Simulation summary

With SOGGA11, we obtain for cubic BaSi2 a computed HOMO-LUMO gap of 0.114 eV.

Calculations on a neutral In-on-Pu antisite defect (InPu) in PuIn3 (space group Pm-3m, No. 221) (32-atom supercell) with BEEF-vdW yield a mean density of states in a window of roughly ±0.4 eV centred on E_F of 1.478 states/eV per atom, a spin polarization near E_F of 3.04 %, a total spin magnetic moment of the cell of 4.883 μ_B and a highest spin moment of any atom of 5.541 μ_B.

With DFT (PBEsol), we obtain for the (1 0 0) facet of YAuCuSi2 (space group I-4m2, No. 119) (film 8.1 angstroms in thickness) a surface energy γ of 1.6 J/m^2.

Calculations on Ni5Al3 (space group Pbam) with r2SCAN meta-GGA yield a unit-cell parameter a of 4.944 Å, a unit-cell edge length b of 9.791 Å, a unit-cell parameter c of 3.747 Å, a volumetric mass density of 6.855 g cm⁻³, a mean distance to the closest neighbouring atom of 2.417 Å and a minimum atomic pair distance r_min of 2.381 Å. Experimentally, Ni5Al3 (Cmmm) has a density of 6.7 g/cm³.

With SevenNet-l3i5 (machine-learned potential), we obtain for Hf2Co3Al (space group P6_3/mmc, No. 194) a modulus of rigidity (Hill average) of 35.50 GPa, a Hill-averaged Young's modulus of 99.58 GPa, a C11 of 241.1 GPa, a C12 of 117.1 GPa, a C13 of 136.8 GPa and a C33 of 279.8 GPa.

Calculations on K4InCl5 (space group I4/m, No. 87) with vdW-DF2 yield a hole effective mass m_h* harmonically averaged over directions of 0.946 m_e.

Calculations on Au incorporated on the As sublattice (AuAs) in CdAs2 (space group I4_122, No. 98) (on 1 of 16 sublattice sites) with HSE06 hybrid DFT yield a computed maximum gap around the Fermi energy of 0.843 eV and a computed HOMO-LUMO gap of 0.843 eV. In experiments on undoped CdAs2 (I4122), the band gap is 1.0 eV (approximate value, crystalline).

Calculations on Pb incorporated on the Pt sublattice (PbPt) in Ca2PtNiN (space group P4/mmm, No. 123) (on 1 of 6 sublattice sites) with r2SCAN meta-GGA yield a mean density of states in a window of roughly ±0.4 eV centred on E_F of 0.461 states/eV per atom.

With PET-OMAD-S (machine-learned potential), we obtain for W substituting for Nb in Zr3NbC2N2 (space group P-6m2) (1 in 4) a substitution energy E_sub of 0.7 eV.

With r²SCAN+SOC, we obtain for the neutral P vacancy (VP) (next to 1 P and 4 Re) in Re3P4 (space group P-1, No. 2) (35-atom cell, Re-rich growth conditions) (remark: doubtful: it includes the strain energy of another functional's geometry) an E_f of 2.6 eV.

Calculations on Hf7Ta (space group Im-3m, No. 229) with HISS (remark: doubtful: the cell is unstable against strain in DFT) yield a C11 of 27.60 GPa, a C12 of 143.9 GPa and a C44 of 65.15 GPa.

With DFT-LDA, we obtain for Zr10Si7 (space group P-31m, No. 162) a mean density of states in a window of roughly ±0.4 eV centred on E_F of 0.609 states/eV per atom.

With DFT (PBEsol), we obtain for Ti2VFe (space group P4/mmm, No. 123) a formation energy per atom of -0.2 eV atom⁻¹.

Calculations on Cl incorporated on the As sublattice (ClAs) in chalcopyrite MgSiAs2 (12.5% Cl doping) with DFT (PBEsol) yield a computed maximum gap around the Fermi energy of 0.284 eV and a computed HOMO-LUMO gap of 0.284 eV. Experiment gives undoped MgSiAs2 (I-42d) an optical gap of 1.83 eV (at an unstated temperature).

With WC, we obtain for Sn incorporated on the In sublattice (SnIn) in Ag3In (space group C2/m, No. 12) (on 1 of 8 sublattice sites) a mean density of states in a window of roughly ±0.4 eV centred on E_F of 0.305 states/eV per atom.

Calculations on the neutral N vacancy (VN) (site 2 of 7) in YSc5InN7 (space group Cm, No. 8) (pure-element reservoirs, 28-atom supercell) with DFT (PBEsol) yield an E_f of 2.7 eV.